DFT results

Task: estimate the r2SCAN meta-GGA result for Rb2SrBeI6 in Cmc2_1.
Answer: formation energy -1.47 eV per atom

Q: What does r2SCAN, of the electrons alone, at long wavelengths give for LuAlF6 in R-3?
A: The refractive index is 1.407 and the birefringence is 0.003.

Task: estimate the r2SCAN meta-GGA result for BaSi2B2O8 in P-3.
Answer: formation energy -2.99 eV per atom

Task: estimate the DD-r2SCANH with spin-orbit coupling result for CuCd2AlTe4 in I-42m.
Answer: theoretical band gap 1.78 eV

Q: What does r2SCAN meta-GGA give for La2Ge2NH in R3m?
A: The volume is 20.3 Å³ per atom.

Task: estimate the r2SCAN+rVV10, from the Fermi surface result for CsMo4S8 in P-1.
Answer: mean plasma frequency 1.40 eV

Task: estimate the r2SCAN+rVV10 result for AlPS4 in I222.
Answer: electron effective mass 1.05 electron masses

Task: estimate the DFT (PBEsol) result for ThAuSi in P-6m2.
Answer: phonon-limited resistivity at 300 K along the best direction 78.22 μΩ cm, ratio of the highest to the lowest resistivity by direction 1.28, phonon-limited resistivity at 77 K by Ziman's formula 19.40 μΩ cm, rise of the phonon-limited resistivity with temperature at 300 K 0.35 % per K, Drude lifetime of the electrons at 300 K 4.2 fs and plasma energy in PBEsol 3.56 eV

Q: What does r2SCAN with independent particles and HSE06's gap, at 532 nm give for KOCN in R-3m (gap: HSE06, wavelength: 532, thickness: 500)?
A: The refractive index at 532 nm, if that lies below the direct gap is 1.50 and the birefringence at 532 nm, if that lies below the direct gap is 0.346.

Q: What does r2SCAN+rVV10 give for Li2MgSnTe4 in I-42m?
A: The formation energy is -0.76 eV per atom.

Q: What does HSE06 hybrid DFT give for alpha-Na2MgPb?
A: The theoretical band gap is 0.00 eV.
When it is measured, the band gap is 0 eV (metallic, no gap).

Q: What does r2SCAN+rVV10 give for CrSe in P4/nmm?
A: The formation energy is -0.53 eV per atom.

Q: What does r2SCAN+rVV10 give for NaSb(PO4)2 in C2/m?
A: The volume is 12.3 Å³ per atom.

Q: What does HSE06 hybrid DFT give for Cs2CuTiCl6 in I4/mmm?
A: The volume is 27.0 Å³ per atom.

Q: What does r2SCAN meta-GGA give for InO(OH) in Pmn2_1?
A: The volume is 10.0 Å³ per atom.
Experiment gives it a volume of 9.80 Å³/atom (diffraction).

Q: What does r2SCAN meta-GGA give for Ti2PtH2 in I4/mmm?
A: The theoretical band gap is 0.00 eV.

Task: estimate the linear response in r2SCAN result for Mo2IrB2 in Immm.
Answer: electron-phonon coupling λ 0.56

Task: estimate the r2SCAN+rVV10 result for Rb4K6Tl5Cl15 in Immm.
Answer: lowest optical vibration at Γ 19 cm⁻¹, highest vibration at Γ, with the longitudinal shift 201 cm⁻¹ and polar coupling factor 1/ε∞ − 1/ε0 0.247

Task: estimate the isotropic Eliashberg theory in PBEsol result for CsCl-type LuAu.
Answer: superconducting temperature by isotropic Eliashberg theory 0.3 K
Experimentally, it has a superconducting temperature of 0.37 K (CsCl type).

Task: estimate the PBE, from the optical spectrum result for Sc2NiCu in Fm-3m (wavelength: 800, thickness: 10).
Answer: plasma energy of the free electrons 5.37 eV

Q: What does r2SCAN meta-GGA give for SrPb2 in Imma?
A: The formation energy is -0.49 eV per atom.

Q: What does r2SCAN+rVV10 give for CsPbSn4 in P6/mmm?
A: The density is 6.67 g/cm³ and the states at Fermi level is 0.47 per eV per atom.

Task: estimate the an independent-particle absorption spectrum (r2SCAN, shifted to HSE06's gap) result for KSb3Te2 in P-3m1 (gap: HSE06, wavelength: 589, thickness: 30).
Answer: theoretical height of the onset of absorption above the band gap 0.00 eV, refractive index at 589 nm 4.89 and birefringence at 589 nm 1.954

Task: estimate the r2SCAN meta-GGA result for NaAuTe in P2_1/m.
Answer: formation energy -0.61 eV per atom